hexagonal WMoO4 (P-6m2) by PBE+U+D3(BJ) (remark: doubtful) → polycrystalline shear modulus in the Voigt-Reuss-Hill approximation 56.66 GPa, E_VRH 144.0 GPa, C11 493.7 GPa, C12 173.2 GPa, C13 9.70 GPa, C33 56.11 GPa
orthorhombic Sb3InO4S2 (Amm2), at 8 GPa by DFT-PBEsol → volume per atom 15 Å³ per atom
orthorhombic Y2PICl2 (Pmmm) by PET-MAD-S 1.6 (machine-learned potential) → formation energy -1.8 eV per atom
TiSnS2Se2, nanosheet, on the lattice of HfSnS2Se2 by DFT-PBEsol → electronic DOS in a window of about ±0.2 eV centered on the Fermi energy 0.187 states/eV per atom
monoclinic W2SSe3 (C2/m), +4.5% shear strain between [010] and [100] by r2SCAN+D3(BJ) (remark: doubtful) → CBM effective mass 0.51 m_e
hexagonal CeNiSn (P63/mmc) by DFT (LDA) (remark: doubtful: the gap is so narrow that the bands may be crossed or inverted) → calculated lowest direct band-gap energy E_dir 0.135 eV
2H-SiC (P63mc), -1.2% uniaxial strain along [1-100] by HSE06@PBE → calculated lowest direct band-gap energy E_dir 5.073 eV; vs experiment: unstrained SiC (cubic, F-43m): smallest direct gap = 6.0 eV (300 K)
Cu6Sn5 (C2/c), +1% biaxial strain in the (001) plane by DFT-PBEsol → a-axis length 11.00 angstrom, cell parameter along the b axis 7.333 angstrom, c 9.708 angstrom, ρ_calc 8.368 g/cm3, avg. NN distance rNN 2.591 angstrom, smallest first-neighbour distance of tin 2.632 angstrom; vs experiment: Cu6Sn5 (C2/c): a = 11.022, b = 7.282, c = 9.827 Å (on the paper's own axes); unstrained Cu6Sn5 (phase not stated): density = 8.27 g/cm³
trigonal SrGeTeS6 (P-31c) by DFT-PBE (remark: doubtful: the gap is so narrow that the bands may be inverted) → hole effective mass (harmonic mean over directions) 1.562 m_e
trigonal Zr2NbN3 (P-3m1), +1.2% biaxial strain in the (11-20) plane by DFT-PBE → strain component in the direction normal to (11-20) -0.862 %
AuCu5Sn6 (P-3m1), at 4 GPa by SevenNet-l3i5 (machine-learned potential) → volume per atom 19 Å³ per atom
orthorhombic Ge2SSe (Pmn21) by DFT-r2SCAN → CBM effective mass 0.28 m_e
trigonal MgCdZn2O4 (P3m1), -3% uniaxial strain along [1-100] by DFT-PBEsol → calculated lowest direct band-gap energy E_dir 0.360 eV
tetragonal MgGeSn4O6 (P4mm), at 3 GPa by DFT (LDA) → hole effective mass (harmonic mean over directions) 1.173 m_e
Ge2SiP3, nanosheet by DFT-PBE → calculated energy gap 1.7 eV
C49 TiSi2 (Cmcm), -0.75% biaxial strain in the (001) plane by DFT-PBEsol → distance from Si to its farthest first-shell neighbor 3.092 angstrom, strain component in the direction normal to (001) 0.410 %
GaB7N8 (Imm2) by PET-OMAD-S+D3(BJ) (machine-learned potential) → volume per atom 10 Å³ per atom
AgAlO2 (P63/mmc) by RPBE → calculated energy gap 1.7 eV; vs experiment: AgAlO2 (orthorhombic β, Pna21): band gap = 2.95 eV
trigonal Hf3NbFe8 (P3m1), -1.6% uniaxial strain along [0001] by DFT-PBE → total magnetic moment per atom 1.0 μ_B/atom
monoclinic NaSi (C2/c), +1.6% biaxial strain in the (001) plane by DFT-PBEsol → distance from Si to its farthest first-shell neighbor 2.481 angstrom, strain component in the direction normal to (001) -1.308 %
orthorhombic Pb4C3Ge (Amm2) by DFT-PBEsol → formation energy 1.3 eV per atom
rhombohedral Zr4NbN5 (R-3m) by PET-OMAD-S (machine-learned potential) → bulk modulus B 253 GPa
MnPdNi6 (P4/mmm) by DFT (LDA) → electronic DOS in a window of about ±0.2 eV centered on the Fermi energy 1.587 states/eV per atom, electron spin polarization in an energy window around EF -32.64 %, highest spin moment of any atom 3.067 Bohr magnetons
orthorhombic Ta2NbN3 (Imm2), Imm2 order with 42% unlike pairs by DFT-PBEsol → formation energy -1.4 eV per atom